DFT results

crystal, symmetry, case, theory, volume [Å³ per atom], measured
ZrAs, "Fm-3m, no. 225", -, PW91, 20.7, ZrAs (P63/mmc): volume 20.16 Å³/atom (diffraction)
NbMoO₅, "I4mm, no. 107", -, revPBE, 18.8, -
EuBaTi₂O₆, "P4/mmm, no. 123", -, PBEsol, 12.1, -
4H-ZnS, P63mc, -1.5% biaxial strain in the (0001) plane, Stillinger-Weber (force field), 19.5, "unstrained ZnS (4-layer polytype, P63mc): volume 19.81 Å³/atom (diffraction)"
ScMn₆Sn₃Si₃, "P-6m2, no. 187", +2.4% biaxial strain in the (0001) plane, PET-OMat-S (machine-learned potential), 15.8, -
Ni₇Au, "P4/mmm, no. 123", -, PBE, 11.8, -
TaGe, "F-43m, no. 216", -, PET-OMat-S (machine-learned potential), 24.9, -
HfTiVN3, I4mm, +2.4% biaxial strain in the (001) plane, MACE-MPA-0 (machine-learned potential), 10.5, -